Calculated properties

ordered Zn$_{0.5}$Cd$_{0.5}$Se$_{0.25}$Te$_{0.75}$ (No. 5) was studied in HSE06, where its E$_{form}$ equals -0.65 eV per atom. Within r²SCAN+rVV10, GST124 (No. 160) (uniaxial strain ∥ [11$\bar{2}$0]: +3%, transverse dimensions constant) is found to have an elastic strain energy of 6.072 meV per atom and a uniaxial stress σ (positive in tension) of 1.995 GPa. Within MACE-MPA-0 (machine-learned potential), MgLa$_3$O (No. 221) is found to have an E$_{form}$ of -1.24 eV per atom. In$_2$PTe (No. 123) was studied in r2SCAN, where its density of states within about 0.4 eV of the Fermi energy equals 0.253 states/eV per atom. Pt$_2$CoIn (No. 123) was studied in WC, where its density of states within about 0.2 eV of the Fermi energy equals 1.187 states/eV per atom, its Fermi velocity averaged over the Fermi surface equals 2.111 10⁵ m/s, its spin polarization P close to the Fermi level equals -79.66 % and its maximum site-projected spin moment equals 1.699 μ_B. ordered In$_{0.6}$Ga$_{0.4}$As$_{0.8}$Sb$_{0.2}$ (No. 160) (+1% biaxial strain parallel to (0001)) was studied in r²SCAN+D3(BJ)-ATM, where its elastic strain energy equals 2.055 meV per atom and its mean in-plane stress (negative in compression) equals 1.193 GPa. Ga$_4$N$_2$AsSb (No. 25) was studied in r²SCAN+rVV10, where its density of states within about 0.2 eV of the Fermi energy equals 0.184 states/eV per atom. Within HSE06+D3(BJ), black P (Cmce) is found to have a density of states within about 0.2 eV of the Fermi energy of 0.017 states/eV per atom. K$_3$LuBrCl$_5$ (No. 1) was studied in PBEsol, where its m$_e$* equals 0.44 m₀. Within vdW-DF3-opt1, ScPdSn (No. 216) (in the ScNiSn lattice) is found to have a density of states within about 0.2 eV of the Fermi energy of 0.892 states/eV per atom and a Fermi velocity averaged over the Fermi surface of 3.446 10⁵ m/s. Within PBEsol, ordered Ba$_{0.25}$Sr$_{0.25}$Ca$_{0.5}$N$_2$ (No. 3) is found to have a longitudinal acoustic velocity (polycrystalline average) of 5.143 km s⁻¹, a shear sound speed (polycrystalline) of 2.786 km s⁻¹ and a Debye temperature from elastic constants of 380.5 K. Within r2SCAN, ordered Hg$_{0.2}$Zn$_{0.8}$Te (No. 160) (-1.5% axial strain in the [1$\bar{1}$00] direction) is found to have a theoretical minimum direct band gap of 0.814 eV. LiLuNiSn (No. 216) (+1% biaxial strain parallel to (001)) was studied in HSE06 (remark: without LO-TO splitting), where its highest optical phonon frequency at Γ equals 376 1/cm. Within PBEsol, Sc4TiO8 (C2/m) (+0.75% biaxial strain in the (010) plane) is found to have a lowest zone-centre optic mode frequency (negative when imaginary) of -186.5 1/cm, a direction-averaged optical dielectric constant of 4.845 and a direction-averaged n(0) of 2.201. In3C2 (R-3m) was studied in PBEsol, where its lowest zone-centre optic mode frequency (negative when imaginary) equals 59.73 1/cm. AlB2-type titanium diboride (No. 191) was studied in AM05, where its density of states within about 0.4 eV of the Fermi energy equals 0.137 states/eV per atom. Within DD-r²SCANH, ordered Ga$_{0.25}$Sc$_{0.25}$In$_{0.5}$N (No. 8) (+1% biaxial strain parallel to (100)) is found to have a theoretical bandgap energy of 2.22 eV. Within G0W0+BSE, SrAuF$_5$ (No. 2) is found to have a binding energy of the first direct exciton of 4.283 eV and a n(589 nm) with excitonic effects of 1.490. Within r2SCAN, Cu$_2$HgSiS$_4$ (No. 121) is found to have a volume of 19.2 A^3/atom. Within r2SCAN, ordered PbSe$_{0.8}$Te$_{0.2}$ (No. 139) is found to have an E$_{form}$ of -0.63 eV per atom. Cs$_2$Sn$_2$O$_3$ (No. 166) was studied in r2SCAN, where its unit-cell parameter a equals 6.245 angstrom, its cell parameter along the c axis equals 16.32 angstrom, its mass per unit volume equals 4.982 g/cm3 and its average nearest-neighbour interatomic distance equals 2.388 angstrom. Experimentally, Cs2Sn2O3 (orthorhombic, Pnma) has a density of 4.84 g/cm³. Au2AgZn (P4/mmm) was studied in HSE06, where its density of states within about 0.2 eV of the Fermi energy equals 0.243 states/eV per atom. Within GFN1-xTB (tight binding), ordered In$_{0.5}$Al$_{0.5}$P$_{0.75}$Sb$_{0.25}$ (No. 25) is found to have a volume of 24.7 A^3/atom. monoclinic Cd3STeSe (#8) was studied in PBEsol, where its shear sound speed (polycrystalline) equals 1.664 km s⁻¹ and its Debye temperature from elastic constants equals 181.9 K. Within PBEsol, TaOs$_3$ (No. 221) is found to have a volume of 14.7 A^3/atom. Within HSE06, HfPdAgAl (No. 216) (remark: without LO-TO splitting) is found to have a highest optical phonon frequency at Γ of 222 1/cm. Ca$_2$Mg$_2$PAsI$_2$ (No. 10) was studied in PBEsol, where its mass per unit volume equals 3.746 g/cm3, its average nearest-neighbour interatomic distance equals 2.784 angstrom, its unit-cell parameter a equals 7.215 angstrom, its unit-cell parameter b equals 4.163 angstrom, its cell parameter along the c axis equals 7.649 angstrom and its ∠(a, c) of the conventional cell equals 109.5 deg. Within LDA+U, BaNiZnF6 (P312) is found to have a theoretical bandgap energy of 4.86 eV. CuZnBi (No. 216) was studied in RPA@r²SCAN (remark: doubtful: it includes the strain energy of another functional's geometry), where its E$_{form}$ equals 0.05 eV per atom. Within SCAN+rVV10, AlPbP (P3m1) is found to have a density of states within about 0.2 eV of the Fermi energy of 0.422 states/eV per atom. Within HSE06, orthorhombic lanthanum indate (-1.5% axial strain in the [100] direction) is found to have a volume of 13.9 A^3/atom. When unstrained LaInO3 (Pnma) is measured, the volume is 13.97 Å³/atom (295 K, diffraction). Within LDA, Li$_3$Lu$_2$ScPt$_3$Pb$_3$ (No. 44) (remark: doubtful: it includes the strain energy of another functional's geometry) is found to have an E$_{form}$ of -0.76 eV per atom.